Simulation summary

| compound | space group | system | theory | remark | result | expt. |
|---|---|---|---|---|---|---|
| GaBP2 | P-4m2 | biaxially strained by -1.5% in the (001) plane, cell otherwise fixed | DFT (LDA) | - | computed energy band gap 0.2 eV | - |
| rutile-type OsO2 | - | - | DFT-PBEsol | without LO-TO splitting | highest optical phonon frequency at Γ 742 1/cm | highest zone-centre phonon = 725 cm⁻¹ (single crystal, 295 K, Raman) |
| ordered Nb0.5Ta0.5 | Pm-3m | at the lattice parameters of NbW | revPBE | - | computed energy band gap 0.0 eV | - |
| NbRu2Al | Fm-3m | - | DFT-PBEsol | - | density of states within about 0.2 eV of the Fermi energy 0.082 states/eV per atom; shear modulus (VRH average) 125.9 GPa; Young's modulus (Voigt–Reuss–Hill average) 323.6 GPa; stiffness matrix element C11 431.2 GPa; stiffness matrix element C12 160.0 GPa; stiffness matrix element C44 119.9 GPa | - |
| AlBAs2 | P-4m2 | +1% uniaxial strain along [100], other dimensions held | HSE06@PBE | - | computed lowest direct bandgap 1.282 eV | - |
| AlBN2 | R3m | -1.6% equibiaxial strain in (0001) | PBEsol on HSE06 bands + SOC | - | spherically averaged electron mobility μn (300 K) 307.5 cm2/V·s; average electron mobility μe parallel to the strain plane at 300 K 244.6 cm2/V·s; electron mobility μe normal to the strain plane at 300 K 433.4 cm2/V·s; μh (300 K, directional average) 39.86 cm2/V·s; mean in-plane hole mobility at 300 K (plane of strain) 54.61 cm2/V·s; p-type carrier mobility at 300 K, perpendicular to the plane of applied strain 10.37 cm2/V·s | - |
| RuWMo2 | Fm-3m | - | PET-MAD-S 1.6 (machine-learned potential) | - | lowest zone-center optical phonon frequency (negative if imaginary) 88.59 1/cm | - |
| Na3Li3Sb2 | P-6m2 | - | mBJ | - | effective mass of electrons 0.44 m0 | - |